[GGA-PBEsol] rock-salt niobium(IV) carbide (110) surface (#225), thickness t = 9.4 Å: WF = 3.9 eV [lab value: NbC (Fm-3m): work function = 4.1 eV]
[GGA-PBE] HfZrC₂ (10-10) surface (#166), thickness t = 4.7 Å: WF = 3.9 eV
[PW91] Au₃Li (111) surface (#221), thickness t = 6.9 Å: WF = 4.6 eV
[MS2] disilver fluoride (10-10) surface (#164), thickness t = 10.0 Å: WF = 4.8 eV
[DFT-LDA] rock-salt LuBi (Fm-3m), (001) surface, 12.3 Å film: WF = 4.3 eV
[GGA-PBE] Cu₂Zn (100) surface (#12), thickness t = 15.7 Å: WF = 4.2 eV
[r2SCAN meta-GGA] WMoTe₄, nanosheet: WF = 4.5 eV
[GGA-PBE] Si₃C₂Sn (11-20) surface (#156), thickness t = 5.3 Å: WF = 4.6 eV
[r2SCAN+SOC] NbMo5, (100) film, about 8 Å thick ({111} on the underlying cubic axes): WF = 3.9 eV
[GGA-PBE] Ti2GaSi, (010) film, about 10 Å thick (on the ordered crystal's own axes), with Cd for the outermost Ga: WF = 4.2 eV
[GGA-PBEsol] L10 NiPt (P4/mmm), (110) surface, 3.8 Å film: WF = 5.5 eV
[GGA-PBE] W6C5 (C2/m), (110) surface, 8.7 Å film: WF = 4.4 eV
[GGA-PBEsol] CoAl₃ (110) surface (#123), thickness t = 7.8 Å: WF = 4.5 eV
[DFT-LDA] copper monoselenide (#59), nanosheet, 2L: WF = 5.0 eV
[DFT-LDA] TiGeSi (110) surface (#43), thickness t = 6.4 Å: WF = 4.5 eV
[rev-vdW-DF2] brucite-type H₂CoO₂, nanosheet, 3L: WF = 2.2 eV
[r2SCAN meta-GGA] TaSnSe₄ (#10), nanosheet, 2L: WF = 5.4 eV
[r2SCAN meta-GGA] PdNiSi2, (010) film, about 11 Å thick (on the ordered crystal's own axes): WF = 4.8 eV
[GGA-PBE] Nb₂AsP (010) surface (#44), thickness t = 6.8 Å: WF = 4.6 eV
[rev-vdW-DF2] PdNiGe (100) surface (#129), thickness t = 9.1 Å: WF = 4.9 eV
[r2SCAN meta-GGA] W₂MoTaN₄ (11-20) surface (#156), thickness t = 7.2 Å: WF = 4.4 eV
[GGA-PBEsol] PtNiGe (100) surface (#59), thickness t = 5.6 Å: WF = 5.0 eV
[GGA-PBEsol] Ti₃CN₂ (10-10) surface (#164), thickness t = 7.8 Å: WF = 3.9 eV
[revPBE] indium metal, (111) thin film, thickness ~9 Å, W replacing the outermost In atoms: WF = 4.2 eV
[DFT-LDA] CdMnZnTe₃ (010) surface (#44), thickness t = 6.6 Å: WF = 4.8 eV
[PBE+D3(BJ)] MoReSe₄ (#8), nanosheet, 3L: WF = 4.2 eV
[r2SCAN meta-GGA] Al3Sn (I4/mmm), (100) surface, 6.4 Å film: WF = 4.3 eV
[DFT-LDA] tetragonal tungsten silicide (001) surface, thickness t = 11.8 Å: WF = 4.7 eV [lab value: WSi2 (I4/mmm): work function = 4.7 eV (300 K)]
[GGA-PBEsol] PtPdTe₄ (001) surface (#14), thickness t = 10.0 Å: WF = 4.5 eV
[GGA-PBE] TaRuN (100) surface (#129), thickness t = 6.0 Å: WF = 4.2 eV
[r2SCAN meta-GGA] HfTaNbC3 (Imm2), (010) surface, 11.2 Å film: WF = 3.3 eV
[GGA-PBEsol] Ba₂IrO₄, (001) thin film, with a thickness of about 13 Å, orientation given in the ordered crystal's own axes: WF = 2.1 eV